Formula & Symmetry & System & experimental value & Theory & Remark & Result \\
\hline
CdPbMgO$_{2}$ICl & #8 & - & - & DFT (r2SCAN) & - & atomic volume 21.9 Å³ per atom \\
Ruddlesden-Popper strontium orthotitanate & - & +3% shear deformation between [100] and [001] & - & hybrid DFT (HSE06) & - & calculated E$_{g}$ (direct) 3.648 eV \\
Al$_{4}$CdP$_{4}$Se & #160 & - & - & r2SCAN+D3(BJ)-ATM & - & atomic volume 21.6 Å³ per atom \\
dehydroxylated pyrophyllite (Al2Si4O11) & P-1 & +1.5% uniaxial strain along [010], other dimensions held & - & rVV10 & without LO-TO splitting & ω$_{max}$(Γ) 1066 cm-1 \\
PbMg$_{6}$O$_{8}$ & #225 & - & - & DFT-PBEsol & - & lowest Γ-point phonon frequency excluding acoustic modes (imaginary reported as negative) 143.4 cm-1; relative permittivity ε$_{r}$ (electronic contribution, averaged over directions) 3.640; directionally averaged long-wavelength refractive index 1.908; n$_{e}$ − n$_{o}$ 0.000 \\
Ga$_{2}$In$_{5}$Sb$_{7}$ & #119 & - & - & DFT-PBEsol & - & elastic modulus C$_{44}$ 28.84 GPa; Poisson's ratio (Voigt–Reuss–Hill average) 0.286; empirically estimated Vickers hardness 3.370 GPa; longitudinal wave velocity of the polycrystalline aggregate 3.629 km s⁻¹; S-wave velocity of the polycrystalline material 1.987 km s⁻¹; elastic Debye temperature θ$_{D}$ 205.9 K \\
Ba4NiZn & P4/mmm & - & - & DFT (r2SCAN) & - & mean density of states in a window of roughly ±0.2 eV centred on E$_{F}$ 0.985 states/eV per atom \\
Cu$_{4}$PdZr & #216 & - & - & DFT-PBEsol & - & mean density of states in a window of roughly ±0.2 eV centred on E$_{F}$ 0.414 states/eV per atom; G$_{H}$ 72.41 GPa; aggregate Young's modulus Y (VRH) 190.8 GPa; elastic modulus C$_{11}$ 275.1 GPa; elastic modulus C$_{12}$ 124.1 GPa; elastic modulus C$_{44}$ 70.44 GPa \\
SnPbSi & P-3m1 & - & - & SCAN+rVV10 & - & mean density of states in a window of roughly ±0.2 eV centred on E$_{F}$ 0.185 states/eV per atom \\
Ta3VW4 & Cmmm & - & - & DFT-PBEsol & - & calculated band gap 0.00 eV \\
RhAgW$_{2}$ & #25 & - & - & DFT-PBEsol & - & lowest Γ-point phonon frequency excluding acoustic modes (imaginary reported as negative) 75.94 cm-1; electron-phonon coupling strength λ 0.591; electron mean free path at 300 K 4.586 nm \\
Sc2InSb & R-3m & - & - & DFT (r2SCAN) & - & lowest Γ-point phonon frequency excluding acoustic modes (imaginary reported as negative) 93.94 cm-1 \\
KCsSe & #166 & - & - & DFT (r2SCAN) & - & static relative permittivity 6.2 \\
silver(I) nitrate & #167 & +4.5% shear deformation between [0001] and [11$\bar{2}$0] & - & DFT (r2SCAN) & without LO-TO splitting & ω$_{max}$(Γ) 1336 cm-1 \\
ottemannite (tin sesquisulfide) & #62 & uniaxial [010] strain of +1% & unstrained Sn2S3 (Pnma): volume = 23.34 Å³/atom (diffraction) & PBEsol0 & - & atomic volume 23.3 Å³ per atom \\
PdNiRh$_{4}$La$_{2}$B$_{2}$ & #139 & uniaxial [001] strain of -1.5% & - & DFT-PBEsol & - & mean density of states in a window of roughly ±0.2 eV centred on E$_{F}$ 0.145 states/eV per atom; ΔE vs. the undeformed cell 2.476 meV atom⁻¹; longitudinal stress in uniaxial tension (+) or compression (−) -3.598 GPa \\